{"formula": "In2B4N3As3", "sg": "Amm2", "xc": "LDA", "remark": "doubtful: it includes the strain energy of another functional's geometry", "formation energy [eV/atom]": 0.34}
{"formula": "ZrPt4S7Se3", "sg": "P3m1, trigonal", "case": "-0.8% (0001) biaxial strain", "xc": "r²SCAN+rVV10", "strain normal to the (0001) plane [%]": 1.377}
{"formula": "Y2W", "sg": "I4/mmm, tetragonal", "case": "at 4 gigapascals", "xc": "PBEsol", "remark": "doubtful: it relaxed to a cell whose proportions differ from the given one's by over 8%", "lowest optical phonon at the zone centre (negative if imaginary) [cm⁻¹]": 110.9}
{"formula": "Ta2TiSi3C6", "sg": "P3m1, trigonal", "xc": "optB88-vdW", "calculated band gap [eV]": 0.00}
{"formula": "Pb2Te3", "sg": "C2/c, monoclinic", "xc": "BLYP", "calculated band gap [eV]": 0.45}
{"formula": "Rb2PdPtO4", "sg": "Amm2, orthorhombic", "case": "+2.4% biaxial strain in (100), no Poisson relaxation", "xc": "OFR2", "density of states within about 0.2 eV of the Fermi level [states/eV per atom]": 0.781}
{"formula": "LiYbSi", "sg": "P-6m2", "xc": "r2SCAN", "density of states within about 0.2 eV of the Fermi level [states/eV per atom]": 0.488}
{"formula": "SrMg2P2O8", "sg": "R3m, rhombohedral", "xc": "HSE06+BSE", "binding energy of the lowest direct exciton [eV]": 0.706, "refractive index at 589 nm with excitons": 1.810}
{"formula": "TaCu2", "sg": "Immm, orthorhombic", "xc": "r2SCAN", "remark": "without LO-TO splitting", "highest zone-center phonon [cm-1]": 215}
{"formula": "In4Al3As4P3", "sg": "R3m, rhombohedral", "case": "at 1.5 gigapascals", "xc": "PBEsol", "volume [Å³/atom]": 24.2}
{"formula": "CsSnBiBr6", "sg": "P-31m, trigonal", "xc": "PET-OMAD-S+D3(BJ) (machine-learned potential)", "formation energy [eV/atom]": -1.19}
{"formula": "C20F14N4", "sg": "P-1, triclinic", "case": "at 3 gigapascals", "xc": "HSE06+D3", "density [g/cm³]": 2.276, "mean distance to the nearest neighbour [Å]": 1.333, "mean distance from the F site to its first shell of neighbours [Å]": 1.324}
{"formula": "MgLaNi2P2", "sg": "P-3m1, trigonal", "xc": "SevenNet-l3i5 (machine-learned potential)", "bulk modulus [GPa]": 129}
{"formula": "Cr3P2 (chromium(II) phosphide)", "sg": "P4/mbm, tetragonal", "xc": "TM", "density of states within about 0.2 eV of the Fermi level [states/eV per atom]": 1.004, "spin polarisation near the Fermi level [%]": 32.50, "largest spin moment on one atom [μB]": 1.406}
{"formula": "WAu3", "sg": "Pmmn, orthorhombic", "xc": "OFR2", "volume [Å³/atom]": 16.6}
{"formula": "CaTiN2O8", "sg": "C2/m, monoclinic", "xc": "MACE-MPA-0 (machine-learned potential)", "volume [Å³/atom]": 11.2}
{"formula": "Ta2NbC3", "sg": "Cmmm, orthorhombic", "xc": "AM05", "remark": "doubtful: it includes the strain energy of another functional's geometry", "formation energy [eV/atom]": -0.69}
{"formula": "TaV3B4", "sg": "Cm, monoclinic", "case": "Imm2 ordered phase", "xc": "r2SCAN", "volume [Å³/atom]": 9.6}
{"formula": "MgCuPI", "sg": "Pmm2, orthorhombic", "xc": "LDA", "density of states within about 0.2 eV of the Fermi level [states/eV per atom]": 0.503, "mean Fermi velocity [10⁵ m/s]": 3.243}
{"formula": "BeZnSe2", "sg": "Cm, monoclinic", "case": "+1.6% uniaxial deformation along [010], cell otherwise fixed", "xc": "HSE06", "calculated smallest direct gap [eV]": 3.447, "energy relative to the unstrained cell [meV/atom]": 1.872, "uniaxial stress, positive in tension [GPa]": 1.972}
{"formula": "MgLa2ZrO6", "sg": "R-3, rhombohedral", "xc": "MACE-MPA-0 (machine-learned potential)", "volume [Å³/atom]": 13.5}
{"formula": "TiCuSiP", "sg": "P4/nmm", "xc": "PBEsol+DMFT", "largest lasting moment of a d shell in the paramagnet [μB]": 0.000, "largest instantaneous moment of a d shell [μB]": 1.616, "mass enhancement of the quasiparticles": 1.088}
{"formula": "CeY3Rh4P4", "sg": "C2", "case": "+1% biaxial strain in the (001) plane", "xc": "PET-OMat-S (machine-learned potential)", "volume [Å³/atom]": 19.0}
{"formula": "SmSF", "sg": "P4/nmm, tetragonal", "case": "at 16 gigapascals", "xc": "PBEsol", "lattice constant a [Å]": 3.690, "lattice constant c [Å]": 6.556, "density [g/cm³]": 7.494, "mean distance to the nearest neighbour [Å]": 2.490, "shortest distance from Sm to its first shell of neighbours [Å]": 2.381, "longest distance from Sm to its first shell of neighbours [Å]": 2.381, "experimental value": "SmSF (P4/nmm) at ambient pressure: a = 3.872, c = 6.875 Å (diffraction); SmSF (tetragonal PbFCl type, P4/nmm) at ambient pressure: density = 6.49 g/cm³ (X-ray density)"}